Simulation summary

3R-LaCuO2 by DFT (r2SCAN) → lattice constant a 3.845 Å, lattice constant c 16.94 Å, density 5.383 g/cm³, mean distance to the nearest neighbour 1.964 Å, shortest distance between two atoms 1.804 Å [observed: a = 3.83, c = 17.1 Å (diffraction)]
SnPtSe4, sheet by DFT-PBE → electron affinity 4.58 eV
ordered Hf0.5Zr0.5O2(110) surface (space group I41/a), 3.6 Å thick by HSE06@PBE → calculated band gap 5.55 eV
MgS, (001) film, about 10 Å thick, with Zn for the outermost Mg by HSE06@PBE → electron affinity 5.11 eV
Hg2ZnTe3 (space group Imm2) by DFT-PBE → formation energy -0.28 eV/atom
SnTe2 (space group Pa-3), (001) surface, 7.5 Å film by DFT (LDA) → calculated band gap 0.55 eV
HfGeO4(100) surface (space group Cmmm), 13.2 Å thick by BLYP (remark: doubtful: it includes the strain energy of another functional's geometry) → surface energy 0.62 J/m2
BaMn2P2 (space group I4/mmm), As substituting for P, 1 in 10 by revPBE → density of states within about 0.4 eV of the Fermi level 0.673 states/eV per atom, spin polarisation near the Fermi level -34.42 %, net spin moment of the cell 14.89 μB, largest spin moment on one atom 1.579 μB
TaMoS2Se2 (space group P3m1), neutral Mo vacancy (V_Mo), 24-atom supercell, referenced to the pure elements by DFT (LDA) (remark: doubtful: it includes the strain energy of another functional's geometry) → formation energy 5.68 eV
Ge2Si7C3 (space group Cm), As replacing Ge (As_Ge) (4-fold site), 1 in every 6 substituted by PET-OMAD-S+D3(BJ) (machine-learned potential) → substitution energy 0.09 eV
CaCd3, (111) slab, roughly 13 angstroms thick by WC (remark: doubtful) → density of states within about 0.2 eV of the Fermi level 0.520 states/eV per atom
NiFe(11-20) surface (space group R-3m), 5.0 Å thick by DFT (r2SCAN) → work function 4.27 eV